First-principles data

KTlAgTaSe$_{4}$ (I222) by DD-r2SCANH → computed minimum vertical band gap 3.009 eV
ordered Cd$_{0.25}$Zn$_{0.75}$Se$_{0.75}$Te$_{0.25}$ (Pmm2), under uniaxial strain of +2.4% in the [010] direction, other dimensions fixed by DFT-r2SCAN → elastic strain energy 4.278 meV atom⁻¹, tension-positive uniaxial stress 2.183 GPa
rock-salt TaC (Fm-3m) by optB88-vdW (remark: without LO-TO splitting) → maximum zone-center phonon frequency (no LO-TO splitting) 541 cm-1
CoPd$_{3}$ (P4/mmm), (001)-plane biaxial strain: +2% by DFT-HSE06 → magnetization M 0.80 μB per atom [measured: unstrained CoPd3 (alloy, Fm-3m): saturation moment per atom 0.85 μB (magnetic induction)]
ordered ZrGe$_{0.5}$Sn$_{0.5}$O$_{4}$ (I$\bar{4}$) by PET-MAD-S 1.6 (machine-learned potential) → lowest optical phonon frequency at Γ (imaginary shown as negative) 34.67 cm-1
ordered ZnS$_{0.6}$Te$_{0.4}$ (C2) by DFT-PBEsol → ΔE$_{f}$ -0.62 eV atom⁻¹
Cs$_{2}$PoI$_{6}$ (I4/m), (001)-plane biaxial strain: +3% by TASK → computed energy gap 2.38 eV
RbAgAsCl6 (C2) by DFT-HSE06 → computed energy gap 0.00 eV